Computed values

PBE gives orthorhombic W3BP2 [No. 38] a ΔEf of -0.34 eV atom⁻¹. r²SCAN+U+rVV10 gives tetragonal FeCuCl4 [No. 112] a ΔEf of -0.90 eV atom⁻¹. In experiments on Cs2TeCl6 (Fm-3m), the optical gap is 2.51 eV (powder, optical absorption edge). HSE06 gives vacancy-ordered double perovskite Cs2TeCl6 [No. 225] a theoretical VBM–CBM gap of 3.29 eV. r2SCAN gives RbNiO2 [I-42d] a largest atom-resolved magnetic moment of 1.64 μB, a μ_0M_s of 0.00 T and a magnetic energy difference ΔE = E_other − EFM (lowest-energy other order) of -237 meV per magnetic atom.